With WC, we obtain for a sheet of ScBi2SbTe6 (Cm) (1 layer) a calculated lowest direct bandgap of 1.264 eV. With HSE06@PBE, we obtain for a sheet of BiSbSe2Te (R-3m) (2 layers) a calculated lowest direct bandgap of 0.847 eV. In the lab, bulk BiSbSe2Te (tetradymite solid solution, R-3m) shows a band gap of 0.3 eV (77 K, scanning tunneling spectroscopy). With SCAN, we obtain for the ordered Ga0.2Al0.8P(11-20) surface (R3m) (3.9 Å thick) a calculated lowest direct bandgap of 2.564 eV. With PBE, we obtain for zincblende gallium(III) nitride a calculated lowest direct bandgap of 1.854 eV. Measurements on it find a band gap of 3.3 eV (zincblende, 0 K, direct). With PBE0@PBE, we obtain for the (111) surface of cubic BaCl2 (Fm-3m) (4.3 Å film) a calculated lowest direct bandgap of 7.171 eV. With PBE, we obtain for zirconium orthogermanate (I-4m2) a calculated lowest direct bandgap of 3.151 eV. With HSE06@PBE, we obtain for the InGa2N3(010) surface (Imm2) (15.0 Å thick) a calculated lowest direct bandgap of 1.673 eV. Calculations on the (010) surface of gamma-Y2Si2O7 (P21/c) (16.2 Å film) with PBEsol yield a calculated lowest direct bandgap of 4.250 eV. Calculations on PbSnSTe (R3m) with PBEsol (remark: doubtful: the gap is so narrow that the bands may be crossed or inverted) yield a calculated lowest direct bandgap of 0.145 eV. With HSE06@PBE, we obtain for the ordered Ge0.5Si0.5O2(010) surface (P21/c) (6.6 Å thick) a calculated lowest direct bandgap of 4.647 eV. With HSE06, we obtain for the ordered GaAs0.5Sb0.5(11-20) surface (P3m1) (6.3 Å thick) a calculated lowest direct bandgap of 1.604 eV. When bulk GaAs0.5Sb0.5 (alloy, F-43m) is measured, the band gap is 0.81 eV. With HSE06@PBE, we obtain for the lithium metagermanate(100) surface (Cmc21) (4.8 Å thick) a calculated lowest direct bandgap of 5.514 eV. Experimentally, bulk Li2GeO3 (Cmc21) has an optical gap of 6.0 eV.